When a sheet of Ge2SSe (+2% biaxial strain in its plane) is calculated with DFT (PBE) (remark: doubtful: it relaxed to a cell whose proportions differ from the given one's by over 8%; without LO-TO splitting), the highest zone-center phonon frequency is 304 cm-1. We ran DFT (PBE) on rhombohedral SiGe [R3m] (remark: without LO-TO splitting) and found that its highest zone-center phonon frequency is 398 cm-1. As measured, Si0.5Ge0.5 (diamond-type random alloy, Fd-3m) has a highest zone-centre phonon of 490 cm⁻¹ (film, 300 K, Raman scattering). When hexagonal MgZnSe2 [P63mc] (+2.4% isotropic strain within the (0001) plane) is calculated with PET-OMat-S+D3(BJ) (machine-learned potential) (remark: without LO-TO splitting), the highest zone-center phonon frequency is 318 cm-1. We ran MACE-MPA-0 (machine-learned potential) on monoclinic CoIr2NiSi4 [Pm] (remark: without LO-TO splitting) and found that its highest zone-center phonon frequency is 409 cm-1. We ran DFT (PBE) on MgZnO2 [P3m1] (-1% biaxial strain in the (10-10) plane) (remark: without LO-TO splitting) and found that its highest zone-center phonon frequency is 522 cm-1. We ran PET-OMat-S (machine-learned potential) on tetragonal CoPd2Si6 [I4/mmm] (remark: without LO-TO splitting) and found that its highest zone-center phonon frequency is 364 cm-1. We ran DFT-LDA on hexagonal WMoS2Te2 [P-6m2] (remark: without LO-TO splitting) and found that its highest zone-center phonon frequency is 437 cm-1. We ran SevenNet-0 (machine-learned potential) on tetragonal ZnHgS2 [P-4m2] (uniaxial strain ∥ [100]: +1.5%) (remark: without LO-TO splitting) and found that its highest zone-center phonon frequency is 272 cm-1. We ran SevenNet-0 (machine-learned potential) on orthorhombic Li3TaNb2O9 [Cmmm] (remark: without LO-TO splitting) and found that its highest zone-center phonon frequency is 930 cm-1. We ran PET-OMat-S (machine-learned potential) on trigonal AuAgPdSn [P3m1] (remark: without LO-TO splitting) and found that its highest zone-center phonon frequency is 173 cm-1. We ran PET-MAD-S 1.6 (machine-learned potential) on β-LiAlH4 (remark: without LO-TO splitting) and found that its highest zone-center phonon frequency is 1803 cm-1. In the lab, LiAlH4 (P21/c) shows a highest zone-centre phonon of 1837 cm⁻¹ (Raman). When gray antimony (Sb) (under an applied pressure of 4.5 GPa) is calculated with DFT (PBEsol) (remark: without LO-TO splitting), the highest zone-center phonon frequency is 113 cm-1. As measured, Sb (R-3m) at ambient pressure has a highest zone-centre phonon of 150.8 cm⁻¹ (single crystal, 290 K, femtosecond pump-probe reflectivity). We ran PET-MAD-S 1.6 (machine-learned potential) on SiGe7 [Amm2] (remark: without LO-TO splitting) and found that its highest zone-center phonon frequency is 378 cm-1. We ran MACE-MPA-0+D3(BJ) (machine-learned potential) on rhombohedral Al2AsSb [R3m] (remark: without LO-TO splitting) and found that its highest zone-center phonon frequency is 350 cm-1. When Cd5Se4Te [I-4m2] is calculated with PET-MAD-S 1.6 (machine-learned potential) (remark: without LO-TO splitting), the highest zone-center phonon frequency is 190 cm-1. When orthorhombic ScInGaN3 [Imm2] (-1.2% isotropic strain within the (001) plane) is calculated with DFT (PBEsol) (remark: without LO-TO splitting), the highest zone-center phonon frequency is 647 cm-1. When rhombohedral GaS [R-3m] (+1.2% isotropic strain within the (0001) plane) is calculated with SevenNet-0+D3(BJ) (machine-learned potential) (remark: without LO-TO splitting), the highest zone-center phonon frequency is 329 cm-1. As measured, GaS (3R rhombohedral R-3m) has a highest zone-centre phonon of 362 cm⁻¹ (film, Raman). When trigonal GeSi2 [P-3m1] (uniaxial strain ∥ [1-100]: -2.4%) is calculated with GFN1-xTB (tight binding) (remark: without LO-TO splitting), the highest zone-center phonon frequency is 451 cm-1. When OsAl2 [I4/mmm] (+1.6% biaxial strain in the (001) plane) is calculated with DFT (PBEsol) (remark: without LO-TO splitting), the highest zone-center phonon frequency is 462 cm-1. We ran PET-MAD-S 1.6 (machine-learned potential) on rock-salt LaS [Fm-3m] (remark: without LO-TO splitting) and found that its highest zone-center phonon frequency is 236 cm-1. We ran AM05 on tetragonal FeBr2 [P42/mnm] (remark: not the ground state; without LO-TO splitting) and found that its highest zone-center phonon frequency is 201 cm-1. We ran PET-OMat-S (machine-learned potential) on orthorhombic TiTaHfAl9 [Fmm2] (remark: without LO-TO splitting) and found that its highest zone-center phonon frequency is 356 cm-1. We ran PBE+D3(BJ) on ZnCd3Se4 [I-42m] (-2.4% uniaxial strain along [110]) (remark: without LO-TO splitting) and found that its highest zone-center phonon frequency is 198 cm-1. When trigonal ZrTe2 [P-3m1] (under an applied pressure of 4 GPa) is calculated with PBE+D3(BJ) (remark: without LO-TO splitting), the highest zone-center phonon frequency is 244 cm-1. We ran PBE+D3 on monoclinic Al4AsPSb2 [Pm] (remark: without LO-TO splitting) and found that its highest zone-center phonon frequency is 404 cm-1. We ran DFT (PBE) on orthorhombic BaSrHfPbO6 [Pmmm] (same cell size and shape as BaSrHfTiO6) (remark: without LO-TO splitting) and found that its highest zone-center phonon frequency is 891 cm-1. When monoclinic HfPtS4 [P2/m] (uniaxial strain ∥ [100]: -2%) is calculated with MACE-MPA-0+D3(BJ) (machine-learned potential) (remark: without LO-TO splitting), the highest zone-center phonon frequency is 343 cm-1. We ran PET-OMat-S (machine-learned potential) on tetragonal VWO5 [I4mm] (remark: without LO-TO splitting) and found that its highest zone-center phonon frequency is 966 cm-1. We ran DFT (PBEsol) on Rb4PtPdC4 [P-3m1] (+3% biaxial strain in the (0001) plane, other dimensions held) (remark: without LO-TO splitting) and found that its highest zone-center phonon frequency is 1813 cm-1. We ran r2SCAN meta-GGA on Ba3P [P63/mcm] (at 4 GPa) (remark: without LO-TO splitting) and found that its highest zone-center phonon frequency is 272 cm-1. When PbSnS2 [R-3m] is calculated with DFT (PBEsol) (remark: without LO-TO splitting), the highest zone-center phonon frequency is 228 cm-1. We ran DFT (PBEsol) on fluorite CaF2 (+2% (001) biaxial strain, out-of-plane dimension fixed) (remark: without LO-TO splitting) and found that its highest zone-center phonon frequency is 312 cm-1. When unstrained CaF2 (fluorite, Fm-3m) is measured, the highest zone-centre phonon is 320 cm⁻¹ (Raman spectroscopy).